Computed values

At the DFT-r2SCAN level, SmTlPb2 in I4/mmm shows a volume of 28.5 Å3/atom.
According to r2SCAN+U+rVV10, WOF$_{4}$ in No. 79 has a volume of 13.2 Å3/atom. When WOF4 (C2/m) is measured, the volume is 14.86 Å³/atom (diffraction).
According to DFT-r2SCAN, RbSnTaO$_{5}$ in No. 11 has a volume of 16.5 Å3/atom.
At the DFT-r2SCAN level, CeZr$_{2}$GeO$_{8}$ in No. 121 shows a volume of 11.8 Å3/atom.
At the DFT-r2SCAN level, Ni$_{2}$GaGe in No. 4 shows a volume of 12.4 Å3/atom.
At the DFT-r2SCAN level, Y3Ni2BC4 in I4mm (no spin) shows a volume of 12.8 Å3/atom.
At the DFT-r2SCAN level, Ni$_{4}$CuBeAl$_{2}$ in No. 166 (without spin polarization) shows a volume of 10.8 Å3/atom.
At the DFT-r2SCAN level, YMnCo$_{4}$ in No. 191 shows a volume of 14.3 Å3/atom.